Simulation summary

compound, space group, case, theory, result, experiment
PdNb₂Se₆, "C2/m, no. 12", -, r²SCAN+D3(BJ), lattice parameter along the a axis 12.54 Å; b lattice parameter 3.381 Å; cell parameter along the c axis 10.44 Å; theoretical density 6.414 g/cm3; mean nearest-neighbour (NN) spacing 2.526 Å; lattice angle β of the conventional cell 116.3 °, -
C₂₈H₁₈N₆, "P1̄, no. 2", at 1.5 GPa, rVV10, lattice parameter along the a axis 6.632 Å; b lattice parameter 8.286 Å; cell parameter along the c axis 9.584 Å; theoretical density 1.560 g/cm3; mean nearest-neighbour (NN) spacing 1.168 Å; minimum first-shell distance around C 1.084 Å, "C28H18N6 (P-1): a = 7.045, c = 9.768 Å (single crystal, 273 K, single-crystal X-ray diffraction, on the paper's own axes)"